Calculated properties

## ilmenite NiTiO3 (space group R-3)
mTASK results
remark: not the ground state
calculated E$_g$: 2.68 eV

## Sr$_4$Te$_3$ (space group R-3m), -2% uniaxial strain along [11-20]
PBEsol results
V/N: 39.2 Å3/atom

## Ni2CuAl (space group Pmmm)
MACE-MPA-0 (machine-learned potential) results
ΔH$_f$: -0.35 eV atom⁻¹
experiment: Ni2CuAl (alloy, Pm-3m): formation enthalpy = -155.6 kJ/mol, or -0.4032 eV/atom (high-temperature direct reaction calorimetry)

## TiAl (titanium monoaluminide) (space group Cm)
BEEF-vdW results
V/N: 16.3 Å3/atom